{"formula": "V2Ga4O9", "sg": "Pbam, no. 55", "xc": "PBE+U", "average volume per atom [Å³ per atom]": 13.1}
{"formula": "WHf2SiO8", "sg": "Pm, no. 6", "xc": "PET-OMat-S (machine-learned potential)", "average volume per atom [Å³ per atom]": 11.5}
{"formula": "Sn3PbS2Se2", "case": "2D sheet, -1.5% in-plane biaxial strain", "xc": "optB88-vdW", "remark": "doubtful", "ionisation energy [eV]": 4.40}
{"formula": "NiPt", "sg": "P-6m2, no. 187", "case": "under uniaxial strain of +3.6% in the [0001] direction", "xc": "PET-OMat-S (machine-learned potential)", "strain energy [meV per atom]": 12.56, "uniaxial stress (tension positive) [GPa]": 8.204}
{"formula": "HfSnO4", "sg": "Cmmm, no. 65", "case": "under uniaxial strain of +1% in the [010] direction", "xc": "PBEsol", "average volume per atom [Å³ per atom]": 12.4}
{"formula": "HfZrGe2O8", "sg": "I-4", "case": "+2% biaxial strain in the (001) plane", "xc": "HSE06@PBE", "calculated bandgap energy [eV]": 5.56}
{"formula": "ZrSi7C4Ge4", "sg": "P3m1, no. 156", "xc": "rev-vdW-DF2", "D(E) averaged from about 0.4 eV below to about 0.4 eV above EF [states/eV per atom]": 0.304}
{"formula": "FePtNi", "sg": "P3m1, no. 156", "case": "(0001) in-plane biaxial strain of -2%", "xc": "PET-OMat-S (machine-learned potential)", "strain energy [meV per atom]": 14.36, "direction-averaged in-plane stress σip (positive for tension) [GPa]": -9.159}
{"formula": "Ba3HfO5", "sg": "I4/mcm", "xc": "LAK", "remark": "doubtful: it includes the strain energy of another functional's geometry", "formation enthalpy [eV/atom]": -3.18}
{"formula": "hcp Cu", "sg": "P63/mmc", "xc": "GFN1-xTB (tight binding)", "average volume per atom [Å³ per atom]": 14.0, "measured": "Cu (Fm-3m): volume 11.81 Å³/atom (diffraction)"}
{"formula": "GaAlNP", "sg": "P3m1, no. 156", "case": "uniaxial [11-20] strain of +2.4%, laterally clamped", "xc": "PET-OMat-S (machine-learned potential)", "strain energy [meV per atom]": 4.181, "uniaxial stress (tension positive) [GPa]": 3.389}
{"formula": "In2GaAlO6", "sg": "P-6m2, no. 187", "xc": "PBE+D3", "electron band mass [m₀]": 0.23}
{"formula": "InGaPAs", "sg": "R3m, no. 160", "case": "(0001) in-plane biaxial strain of +1%", "xc": "GLLB-SC", "calculated bandgap energy [eV]": 0.54}
{"formula": "K6Si2O7", "sg": "P21/c, no. 14", "case": "under uniaxial strain of +2.4% in the [010] direction", "xc": "PET-OMAD-S (machine-learned potential)", "strain energy [meV per atom]": 1.648, "uniaxial stress (tension positive) [GPa]": 1.272}
{"formula": "Sn2Ge3Se3Te2", "sg": "R3m, no. 160", "case": "under uniaxial strain of +1.2% in the [010] direction", "xc": "HSE06", "remark": "doubtful: the step to a band edge, which was taken from another method's bands, may not hold here", "calculated smallest direct gap [eV]": 0.247}
{"formula": "wurtzite AlN", "case": "under uniaxial strain of -4.5% in the [11-20] direction", "xc": "HSE06@PBE", "calculated smallest direct gap [eV]": 5.500, "measured": "unstrained AlN (2H wurtzite, P63mc): band gap 6.3 eV (direct)"}
{"formula": "GaTe", "case": "2D sheet", "xc": "SCAN", "electron affinity [eV]": 3.73}
{"formula": "langasite-type Ba3Ga3Si2TaO14", "xc": "HSE06@PBE", "calculated smallest direct gap [eV]": 5.878}
{"formula": "B4P2AsSb", "sg": "Pmm2", "case": "-1% uniaxial strain along [001]", "xc": "PBEsol0", "calculated smallest direct gap [eV]": 2.099}
{"formula": "RuNiSi4", "sg": "R-3m", "xc": "PBE", "average volume per atom [Å³ per atom]": 14.3}
{"formula": "Hg2AsI", "sg": "R3m, no. 160", "xc": "PBE+D3(BJ)", "D(E) averaged from about 0.2 eV below to about 0.2 eV above EF [states/eV per atom]": 0.085}
{"formula": "RuPtPdNi", "sg": "Pmmm, no. 47", "case": "constrained to the FePtPdNi lattice", "xc": "optB86b-vdW", "D(E) averaged from about 0.2 eV below to about 0.2 eV above EF [states/eV per atom]": 1.542, "mean Fermi speed [10⁵ m/s]": 2.825, "largest local spin magnetic moment μ_spin [μB]": 0.000}
{"formula": "LaTaP2Cl2", "sg": "R-3m", "xc": "PET-OMat-S (machine-learned potential)", "C44 [GPa]": 25.96}
{"formula": "ZrMnSn2", "sg": "Pmm2, no. 25", "case": "ferromagnetic order", "xc": "PBE", "remark": "doubtful: it includes the strain energy of another functional's geometry", "formation enthalpy [eV/atom]": -0.06}